| formula | space group | case | functional | remark | result | experiment |
|---|---|---|---|---|---|---|
| Tm4PtGe3 | Pmm2 | - | DFT-r2SCAN | - | volume 21.6 Å³/atom | - |
| Zn7Be8ReS16 | P1 | - | DFT-r2SCAN | the magnetic order is undecided | magnetic moment 0.03 μB/atom | - |
| Ta5W2 | R-3m | (11-20) surface | r²SCAN+rVV10 | - | surface energy 3.14 J/m2 | - |
| monoclinic Li2ZrO3 | C2/c | - | DFT-HSE06 | - | computed band gap 5.78 eV | - |
| monoclinic SrGa2Ge2O8 | P21/c | - | DFT-HSE06 | - | magnetic moment 0.00 μB/atom | - |
| Ta3Sb | Pm-3n | (221) surface | r²SCAN+rVV10 | - | surface energy 2.46 J/m2 | - |
| ZrTc2 | P63/mmc | - | DFT-r2SCAN | - | volume 17.0 Å³/atom | volume = 17.01 Å³/atom (diffraction) |
| hexagonal GaTi4N3 | P63/mmc | - | DFT-r2SCAN | - | formation energy -1.66 eV/atom | - |
| AgCuGa2O4 | P-6m2 | - | DFT-r2SCAN | - | electronic permittivity by r2SCAN 5.55 | - |
| orthorhombic Co3Al2B2 | Cmmm | - | DFT-r2SCAN | - | formation energy -0.34 eV/atom | - |
| AgIn3Sb2Te2 | P-4m2 | - | r²SCAN+rVV10 | - | computed band gap 0.10 eV | - |
| monoclinic FeNiAs4 | P21/c | - | DFT-r2SCAN | - | largest atomic moment 1.07 μB; magnetisation 0.00 T; size of the spin polarisation at Fermi level 0.00 %; lead of parallel spins over the best other order -48 meV per magnetic atom | - |
| rhombohedral NbGa31Sb8As24 | R3m | - | r²SCAN+rVV10 | - | shear modulus 41 GPa; Young's modulus 103 GPa | - |
| TaVW | I4mm | (102) surface | DFT-r2SCAN | - | surface energy 3.01 J/m2 | - |
| monoclinic Nd(OH)2Br | P21/m | - | DFT-HSE06 | 4f levels left out | computed band gap 5.43 eV | - |
| cubic Y4CoGa12 | Im-3m | Ne at an interstitial site | DFT-r2SCAN | - | change of the cell's net moment with one Ne atom added 0.00 μB | - |
| monoclinic Y6C2N | C2/m | - | DFT-r2SCAN | - | surface energy of the lowest termination of the easiest face 0.87 J/m²; work function of the lowest termination of the easiest face 3.77 eV | - |
| trigonal ScZr2N3 | P-3m1 | - | DFT-r2SCAN | - | formation energy -2.04 eV/atom | - |
| tetragonal Cu4Hg8Ga3IrS16 | I-4 | - | DFT-r2SCAN | - | largest atomic moment 0.38 μB; magnetisation 0.00 T; lead of parallel spins over the best other order -7 meV per magnetic atom | - |
| Ag2HgGeSe2S2 | P1 | elements: metals | r²SCAN+rVV10 | - | energy of the cheapest swap of two unlike atoms 0.16 eV | - |
| orthorhombic Ca6Pb5 | Ibam | - | r²SCAN+rVV10 | - | formation energy -0.62 eV/atom | - |
| rock salt ScSe | Fm-3m | - | r²SCAN+rVV10 | - | shear modulus 46 GPa; Young's modulus 118 GPa | - |
| triclinic Ca8Nb7SbO24(O2)4 | P1 | - | DFT-r2SCAN | - | shear modulus 38 GPa; Young's modulus 101 GPa | - |
| Co4GaGe3 | R3 | - | DFT-r2SCAN | - | elongation of the equilibrium shape 1; flatness of the equilibrium shape 1; mean surface energy of the equilibrium shape 1.41 J/m²; formation energy of a 5 nm particle 0.051 eV per atom; sphericity of the equilibrium shape 0.94 | - |
| monoclinic Li2Cu4S3 | C2/m | - | DFT-HSE06 | - | computed least direct gap 0.95 eV | - |
| orthorhombic Mn2Ir | Cmcm | - | DFT-r2SCAN | - | magnetic moment 0.00 μB/atom | - |
| monoclinic RbAuS3 | C2/c | - | r²SCAN+rVV10 | - | formation energy -0.53 eV/atom | - |
| C2N2S | Cmce | (011) surface | r²SCAN+rVV10 | - | surface energy 0.10 J/m2 | - |
| rhombohedral TiVO3 | R-3 | (01-12) surface | DFT-r2SCAN | - | adsorption energy of whole CO2 in r2SCAN -0.55 eV | - |
| cubic Y2Mn2O7 | Fd-3m | (110) surface, on: anion | DFT-r2SCAN | - | adsorption energy of H on an anion -1.99 eV | - |
| hexagonal Rb2SnSi3O9 | P63/m | - | r²SCAN+rVV10 | - | volume 14.1 Å³/atom | volume = 13.97 Å³/atom (diffraction) |
| monoclinic Hf3ZrN2 | C2/m | H at an interstitial site | DFT-r2SCAN | - | binding energy of one added H atom 1.15 eV; volume that one added H atom takes up 1.0 Å³; change of the cell's net moment with one H atom added 0.00 μB | - |